DFT results

As measured, InSb2Se4Br (C2/m) has a band gap of 1.35 eV (UV-vis diffuse reflectance). monoclinic InSb$_2$Se$_4$Br (C2/m) (r2SCAN+rVV10 optimized structure) was studied in CAM-B3LYP, where its computed band gap equals 3.9 eV.